With SG4, we obtain for the Hg-Al compound Hg7Al [Fm-3m] a mean density of states in a window of roughly ±0.2 eV centred on E_F of 0.334 states/eV per atom. Calculations on vanadium bromide (VBr3) [C2/m] (magnetic ordering: ferromagnetic) with SOGGA11 yield a mean density of states in a window of roughly ±0.4 eV centred on E_F of 0.814 states/eV per atom, a spin polarization around the Fermi energy of 100 % and a highest spin magnetic moment among all atomic sites of 1.854 μB. Calculations on the Ta-Pt-Ga compound TaPt6Ga [P4/mmm] with DFT-HSE06 yield an incompressibility of 255 GPa. Calculations on CuCdHgGaSe4 [I-4] with DFT-PBEsol yield an enthalpy of formation of -0.40 eV per atom. With PET-MAD-S 1.6 (machine-learned potential), we obtain for BaCu2S2 [I4/mmm] (-1.5% uniaxial strain along [110]) a minimum optical phonon frequency ω_min at the Γ point (imaginary modes negative) of 75.19 1/cm. With MACE-MPA-0 (machine-learned potential), we obtain for zirconium niobium chromium nitride (ZrNb3CrN5) [R3m] (remark: without LO-TO splitting) a highest Γ-point phonon frequency of 496 1/cm. With DFT-r2SCAN, we obtain for yttrium scandium selenide (YScSe) [P4/nmm] (-1.6% (001) biaxial strain) an average volume per atom of 21.4 Å³ per atom. With vdW-DF2, we obtain for Ba2Ni2Pd2Sb3 [I-4m2] (on the lattice of Ba2Pt2Pd2Sb3) a mean density of states in a window of roughly ±0.2 eV centred on E_F of 0.746 states/eV per atom. Calculations on Cs2IrF6 [Fm-3m] with DFT-PBEsol yield an average volume per atom of 20.1 Å³ per atom. When Cs2IrF6 (P-3m1) is measured, the volume is 18.78 Å³/atom (296 K, diffraction). Calculations on MoCo7 [P-6m2] with DFT-PBEsol yield an average volume per atom of 10.7 Å³ per atom. With optB88-vdW, we obtain for Ba2VO4 [I4/mmm] a mean density of states in a window of roughly ±0.2 eV centred on E_F of 0.427 states/eV per atom, a spin polarization around the Fermi energy of 86.20 % and a highest spin magnetic moment among all atomic sites of 0.787 μB. Calculations on Mg2HfPO6 [R3] with SevenNet-0 (machine-learned potential) yield a C11 of 109.2 GPa, a C12 of 85.02 GPa, a C13 of 7.97 GPa, a C33 of 91.62 GPa and a C44 of 16.07 GPa.